Calculated properties

[GW (G₀W₀@PBEsol)] 1T-SnSe2 [P-3m1], -2.25% uniaxial strain along [1-100], other dimensions held: calculated lowest direct bandgap = 1.492 eV [measured: unstrained SnSe2 (CdI2 type, P-3m1): smallest direct gap 1.62 eV (single crystal, 300 K, forbidden direct transitions, optical absorption edge)]
[DFT (PBE)] Cu2Ag5In3 [Pm], -1.5% biaxial strain in the (001) plane: longest center-to-vertex distance in the Ag coordination polyhedron = 3.424 Å, lattice strain Δd/d_0 of the (001) planes = 1.768 %
[DFT (PBE)] InGa4AlSb6 [No. 8], (001) biaxial strain, ε = -3% (remark: doubtful: the gap is so narrow that the bands may be crossed or inverted): calculated lowest direct bandgap = 0.018 eV
[MACE-MPA-0 (machine-learned potential)] RbBr [Pm-3m], +6.75% shear strain between [001] and [110]: elastic strain energy = 3.064 meV per atom, σ_shear = 0.391 GPa
[DFT (PBEsol)] Hf3ZrO8 [No. 38], uniaxial strain ε = +2% along [001]: elastic strain energy = 3.731 meV per atom, uniaxial stress (tension positive) = 5.677 GPa
[DFT (PBEsol)] titanium monoarsenide [No. 225]: bulk modulus K = 128 GPa
[DFT (PBE)] CdZnO2 [No. 166]: ρ = 7.415 g/cc, mean nearest-neighbor separation = 2.234 Å, lattice parameter a = 3.200 Å, cell length c = 15.89 Å, shortest distance between cadmium and a neighbouring atom = 2.361 Å
[MACE-MPA-0 (machine-learned potential)] BaPbZr2O6 [I-42m] (remark: without LO-TO splitting): ω_max(Γ) = 743 cm-1
[rev-vdW-DF2] ScGe2SbTe5 [No. 156], (0001) biaxial strain, ε = -1.5%: harmonic mean of the directional hole effective masses = 0.126 m_0, elastic strain energy = 3.521 meV per atom, average in-plane stress (tensile positive) = -1.288 GPa
[HSE06@PBE] Zn2Ga2O5 [No. 194]: calculated band gap E_g = 2.77 eV
[DFT (PBE)] Na2MoO4 [Fd-3m]: harmonic mean of the directional hole effective masses = 4.275 m_0
[DFT (r2SCAN)] GaAlSb2 [No. 115]: ρ = 4.842 g/cc, mean nearest-neighbor separation = 2.664 Å, lattice parameter a = 4.356 Å, cell length c = 6.150 Å, ⟨d⟩ from the Sb site to its 4 NNs = 2.666 Å
[PBEsol+D3(BJ)] LiGa [No. 227]: formation energy per atom = -0.39 eV atom⁻¹ [measured: formation enthalpy -69 kJ/mol (by direct reaction calorimetry)]
[PET-MAD-S 1.6 (machine-learned potential)] CSi3 [P-4m2], +2.25% shear strain between [100] and [001]: elastic strain energy = 2.686 meV per atom, σ_shear = 2.593 GPa
[MS2] PVO4 [No. 88] (remark: doubtful: it includes the strain energy of another functional's geometry): formation energy per atom = -2.10 eV atom⁻¹
[DFT-LDA] β-tungsten monocarbide, (110) biaxial strain, ε = -0.5%: calculated band gap E_g = 0.00 eV [measured: unstrained WC (cubic, Fm-3m): band gap 0 eV (a metal, no gap)]
[DFT (PBEsol)] KInH2O2 [Pm]: formation energy per atom = -1.11 eV atom⁻¹
[MACE-MPA-0 (machine-learned potential)] NaLiNb2O6 [No. 65]: mean atomic volume = 12.1 Å³/atom
[SevenNet-0 (machine-learned potential)] Ru2CoPdSi8 [No. 166]: elastic stiffness coefficient c11 = 146.9 GPa, elastic stiffness coefficient c12 = 147.3 GPa, elastic stiffness coefficient c13 = 155.4 GPa, elastic stiffness coefficient c33 = 215.3 GPa, elastic stiffness coefficient c44 = 13.42 GPa
[PET-OMat-S (machine-learned potential)] Hf2Zr2C3N [No. 166]: bulk modulus K = 230 GPa
[DFT-LDA] indium(III) antimonide [No. 129] (remark: doubtful): density of electronic states g(E) within roughly 0.2 eV on either side of the Fermi level = 0.501 states/eV per atom, average electron speed at the Fermi level = 7.737 10⁵ m/s
[DFT (r2SCAN)] Au3Se2 [P-421m]: formation energy per atom = 0.15 eV atom⁻¹
[DFT (PBEsol)] K3TeF [No. 221]: conduction-band effective mass = 0.27 m_0
[DFT (PBE)] DyPtBi [No. 216], (001) biaxial strain, ε = -2.25%: ρ = 12.35 g/cc, mean nearest-neighbor separation = 2.916 Å, minimum first-shell distance around Dy = 2.916 Å, longest center-to-vertex distance in the Dy coordination polyhedron = 2.916 Å, lattice strain Δd/d_0 of the (001) planes = 2.392 %